How well do first-principles methods describe C2H4AgN3S2 (P21/c)?

Volume. Measurements give 12.92 Å³/atom (100 K, diffraction) and 14.31 Å³/atom (diffraction). Calculations give 11.86 Å³/atom with LDA, 12.62 Å³/atom with r2SCAN+D3(BJ), 12.88 Å³/atom with rVV10, 12.48 Å³/atom with SevenNet-0+D3(BJ) (machine-learned potential) and 12.53 Å³/atom with r2SCAN+rVV10.